DFT (PBEsol) gives ScMn2 in Fd-3m (remark: doubtful) a DOS near EF (about ±0.2 eV) of 1.276 states/eV per atom and a largest on-site spin moment of 0.172 μB.
DFT (PBEsol) gives Heusler TiCo₂Sn (+3% biaxial strain in the (110) plane) a DOS near EF (about ±0.2 eV) of 0.445 states/eV per atom, a ⟨vF⟩ of 2.562 10⁵ m/s, an electron spin polarization in an energy window around EF of 24.92 %, a largest on-site spin moment of 1.028 μB, an E(ε) − E(0) of 22.48 meV per atom and a half-trace of the in-plane stress tensor (compression negative) of 8.544 GPa. Measurements on unstrained TiCo2Sn (Fm-3m) find an ordered moment of 1.03 μB (for Co, Moment per Co).
WC predicts that Zr3Ni3Al2Ga in Amm2 has a DOS near EF (about ±0.2 eV) of 0.498 states/eV per atom.
DFT (r2SCAN) predicts that tetragonal uranium nickel phosphide UNi₂P₂ in I4/mmm (+1.5% uniaxial strain along [110]) has a DOS near EF (about ±0.2 eV) of 0.668 states/eV per atom, an electron spin polarization in an energy window around EF of 39.76 % and a largest on-site spin moment of 2.173 μB.
DFT (PBEsol) predicts that cubic TiTaFeCo intermetallic in F4̄3m (-3% biaxial strain in the (001) plane, other dimensions held) has a DOS near EF (about ±0.2 eV) of 0.985 states/eV per atom, a ⟨vF⟩ of 3.029 10⁵ m/s, an electron spin polarization in an energy window around EF of 19.36 %, a largest on-site spin moment of 0.858 μB, a magnetocrystalline anisotropy energy (positive for an easy axis) of -0.032 meV per atom and a magnetocrystalline anisotropy energy per unit volume (positive values favor an easy axis) of -0.407 MJ/m³.
SOGGA predicts that tetragonal calcium silver germanide CaAg₆Ge₂ in P4/mmm (+1% biaxial strain in the (001) plane) has a DOS near EF (about ±0.2 eV) of 0.267 states/eV per atom, an E(ε) − E(0) of 0.831 meV per atom and a half-trace of the in-plane stress tensor (compression negative) of 0.823 GPa.
DFT (PBEsol) gives orthorhombic ruthenium chromium arsenide RuCrAs₂ in Pmc2₁ a DOS near EF (about ±0.2 eV) of 0.760 states/eV per atom, an electron spin polarization in an energy window around EF of 8.23 % and a largest on-site spin moment of 2.094 μB.
hybrid DFT (HSE06) predicts that Ba2Cu4Sn3Bi in P-4m2 (-1% biaxial strain in the (100) plane) (remark: doubtful) has a DOS near EF (about ±0.2 eV) of 0.449 states/eV per atom.
hybrid DFT (HSE06) predicts that tetragonal FeCoNi₄Zn₂C₂ in I4/mmm has a DOS near EF (about ±0.2 eV) of 0.243 states/eV per atom, a Voigt–Reuss–Hill shear modulus of 103.8 GPa, a Young's modulus (Voigt–Reuss–Hill average) of 269.9 GPa, a C11 of 314.9 GPa, a C12 of 211.2 GPa and a C13 of 118.3 GPa.
DFT (PBEsol) predicts that tetragonal gold tin antimonide Au₂SnSb in P4/mmm (+1.6% uniaxial strain along [110]) has a DOS near EF (about ±0.2 eV) of 0.447 states/eV per atom, a ⟨vF⟩ of 11.30 10⁵ m/s, an E(ε) − E(0) of 3.102 meV per atom and a longitudinal stress in uniaxial tension (+) or compression (−) of 2.635 GPa.
BLYP gives tetragonal In₆GaBi intermetallic in P4/mmm a DOS near EF (about ±0.2 eV) of 0.549 states/eV per atom.
HSE03 gives tetragonal scandium antimonide Sc₂Sb in P4/nmm a DOS near EF (about ±0.2 eV) of 0.660 states/eV per atom.